compound  space group  case  theory  atomic volume [Å³/atom]  lab value
AlPS4  P-42c  -  PET-MAD-S 1.6+D3(BJ) (machine-learned potential)  24.2  AlPS4 (P222): volume = 23.99 Å³/atom (diffraction)
10H-ZnS  -  +3% uniaxial strain along [0001]  GGA-PBE  20.5  unstrained ZnS (10-layer polytype, P63mc): volume = 19.76 Å³/atom (diffraction)
La3Ni2B2N3  I4/mmm  -1.2% biaxial strain in the (001) plane  LDA  13.3  unstrained La3Ni2B2N3 (I4/mmm): volume = 14.30 Å³/atom (diffraction)
hexagonal GaTe  P63/mmc  -  r2SCAN+rVV10  30.4  GaTe (C2/m): volume = 29.94 Å³/atom (diffraction)
Pt3PO4F3  R3  -  MACE-MPA-0 (machine-learned potential)  17.3  -
Si2C3  Imma  at 6 GPa  GGA-PBEsol  9.0  -
AlGaNSb  Pmm2  -  SCAN  18.3  -
BiLi6AgO6  R-3m  -  MACE-MPA-0 (machine-learned potential)  11.0  -